Within MS0, LaYSbAs (No. 160) is found to have an electronic density of states near the Fermi level (within about 0.2 eV) of 0.117 states/eV per atom. Ca2IrNi3P4 (P-4m2) was studied in HISS+SOC, where its electronic density of states near the Fermi level (within about 0.2 eV) equals 0.368 states/eV per atom. Within GFN1-xTB (tight binding), NbTiMoS6 (No. 156) (remark: doubtful: it relaxed to a cell whose proportions differ from the given one's by over 8%) is found to have an electronic density of states near the Fermi level (within about 0.2 eV) of 0.850 states/eV per atom. HfZrVS6 (R3) was studied in rev-vdW-DF2, where its electronic density of states near the Fermi level (within about 0.2 eV) equals 0.518 states/eV per atom, its degree of spin polarisation around EF equals 96.93 % and its highest spin moment of any atom equals 1.008 μ_B. Within SCAN, ordered CaAuAs0.5Sb0.5 (No. 156) is found to have an electronic density of states near the Fermi level (within about 0.2 eV) of 0.084 states/eV per atom. Ni8Zn (No. 139) (under uniaxial strain of +2% in the [110] direction) was studied in SOGGA, where its electronic density of states near the Fermi level (within about 0.2 eV) equals 1.583 states/eV per atom, its degree of spin polarisation around EF equals -69.78 % and its highest spin moment of any atom equals 0.500 μ_B. GaSb (gallium antimonide) (No. 10) (same cell size and shape as GaBi) was studied in HSE06, where its electronic density of states near the Fermi level (within about 0.2 eV) equals 0.422 states/eV per atom and its average band velocity magnitude at EF equals 11.31 10⁵ m/s. HfVO4 (No. 119) was studied in PBEsol+SOC, where its electronic density of states near the Fermi level (within about 0.2 eV) equals 0.556 states/eV per atom, its highest spin moment of any atom equals 1.001 μ_B and its highest atom-resolved orbital moment mL in absolute value equals 0.043 μ_B. Within r2SCAN, TiMo5 (P-3m1) is found to have an electronic density of states near the Fermi level (within about 0.2 eV) of 0.504 states/eV per atom. ordered PuAs0.75P0.25 (No. 221) was studied in AM05, where its electronic density of states near the Fermi level (within about 0.2 eV) equals 3.814 states/eV per atom, its degree of spin polarisation around EF equals 97.08 % and its highest spin moment of any atom equals 4.898 μ_B. Within PBEsol+SOC, Zr2MnIn (No. 123) (at 7.5 GPa) is found to have an electronic density of states near the Fermi level (within about 0.2 eV) of 0.919 states/eV per atom, a highest spin moment of any atom of 2.922 μ_B and a highest atom-resolved orbital moment mL in absolute value of 0.012 μ_B. Within r2SCAN, Mo3Cd (Pm-3n) is found to have an electronic density of states near the Fermi level (within about 0.2 eV) of 0.565 states/eV per atom. BiFeO3 (bismuth ferrite) (No. 161) was studied in AM05 (remark: not the ground state), where its electronic density of states near the Fermi level (within about 0.2 eV) equals 0.599 states/eV per atom, its degree of spin polarisation around EF equals -58.24 % and its highest spin moment of any atom equals 2.698 μ_B. Measurements on BiFeO3 (R3c) find an ordered moment of 3.9 μB (for Fe, give or take 0.2, including the spin that spreads onto neighbouring oxygen, at 5 K, by inelastic neutron scattering, on a single crystal). Within LDA+SOC, BiNiO3 (Pm-3m) is found to have an electronic density of states near the Fermi level (within about 0.2 eV) of 0.463 states/eV per atom. Fe3CoN4 (P-43m) was studied in AM05, where its electronic density of states near the Fermi level (within about 0.2 eV) equals 0.521 states/eV per atom. PdSn3Bi3 (No. 107) was studied in r2SCAN, where its electronic density of states near the Fermi level (within about 0.2 eV) equals 0.530 states/eV per atom. Within r2SCAN, ScInSi2 (No. 164) (same cell size and shape as ScAlSi2) is found to have an electronic density of states near the Fermi level (within about 0.2 eV) of 0.240 states/eV per atom. Within WC, Sb2Se3 (antimony selenide) (No. 166) (at 2 GPa) (remark: doubtful) is found to have an electronic density of states near the Fermi level (within about 0.2 eV) of 0.454 states/eV per atom. ZrPd4Au4 (I4/mmm) was studied in WC, where its electronic density of states near the Fermi level (within about 0.2 eV) equals 0.271 states/eV per atom. Within SG4, Ag8Cu (No. 12) is found to have an electronic density of states near the Fermi level (within about 0.2 eV) of 0.254 states/eV per atom. Mg5Pd4Pt (No. 123) (shear strain of +3.38% between the [100] and [001] directions) was studied in mBEEF (remark: doubtful), where its electronic density of states near the Fermi level (within about 0.2 eV) equals 0.233 states/eV per atom. Within vdW-DF-cx, Rh5Ge (No. 12) is found to have an electronic density of states near the Fermi level (within about 0.2 eV) of 1.193 states/eV per atom. Within r2SCAN, Nb4C5 (No. 87) is found to have an electronic density of states near the Fermi level (within about 0.2 eV) of 0.378 states/eV per atom. Within PBEsol, Hg2CdSn2S5 (R3m) (on the lattice of Pb2CdSn2S5) (remark: doubtful: this method may have relaxed the cell to another structure than the given one) is found to have an electronic density of states near the Fermi level (within about 0.2 eV) of 0.220 states/eV per atom.